## NaZnSeH (space group R-3m)
GGA-PBEsol results
volume: 18.0 Å³/atom

## tin oxide Sn$_{2}$O$_{3}$ (space group C2/m), +2% biaxial strain in the (001) plane
HSE06+D3(BJ) results
volume: 15.6 Å³/atom

## lanthanum nickel oxide LaNiO$_{4}$ (space group P-1), -1% uniaxial strain along [001]
HSE results
volume: 12.9 Å³/atom

## Ta$_{4}$Nb$_{4}$MnFe intermetallic (space group Cmmm), +0.8% uniaxial strain along [010]
MACE-MPA-0 (machine-learned potential) results
volume: 16.8 Å³/atom

## indium gallium arsenide InGa$_{4}$As$_{5}$ (space group I-4m2)
GFN1-xTB (tight binding) results
volume: 24.3 Å³/atom

## MgPt$_{6}$Cu intermetallic (space group Fm-3m)
HSE results
volume: 14.7 Å³/atom

## In$_{3}$Ga$_{2}$P$_{3}$Sb$_{2}$ (space group R3m)
GGA-PBEsol results
volume: 26.6 Å³/atom

## CaO2 (space group C2/c), +2% uniaxial strain along [010]
DFT-LDA results
volume: 11.9 Å³/atom

## CaAuCu intermetallic (space group Imm2)
PET-OMAD-S (machine-learned potential) results
volume: 19.6 Å³/atom

## In$_{3}$Al$_{3}$P$_{2}$Sb$_{4}$ (space group P3m1)
optB88-vdW results
volume: 29.7 Å³/atom

## Sn4SiGe5 (space group Imm2), -3% biaxial strain in the (010) plane
r²SCAN results
volume: 26.1 Å³/atom

## NbW (space group Cmme)
GGA-PBEsol results
volume: 16.5 Å³/atom

## SnSi$_{4}$C$_{2}$Ge$_{3}$ (space group Imm2)
r²SCAN results
volume: 17.3 Å³/atom

## Li$_{3}$AgGe$_{2}$O$_{6}$ (space group P2$_{1}$)
r2SCAN+D3(BJ) results
volume: 11.7 Å³/atom

## Al$_{3}$B$_{3}$As$_{4}$Sb$_{2}$ (space group P3m1), +0.75% biaxial strain in the (0001) plane
AM05 results
remark: doubtful: the k-mesh, or the interpolation on it, may be too coarse
volume: 20.0 Å³/atom

## magnesium molybdenum nitride MgMoN$_{2}$ (space group P6$_{3}$/mmc), +1% biaxial strain in the (0001) plane
DFT-LDA results
volume: 9.5 Å³/atom
measured: unstrained MgMoN2 (P63/mmc): volume 9.68 Å³/atom (298 K, diffraction)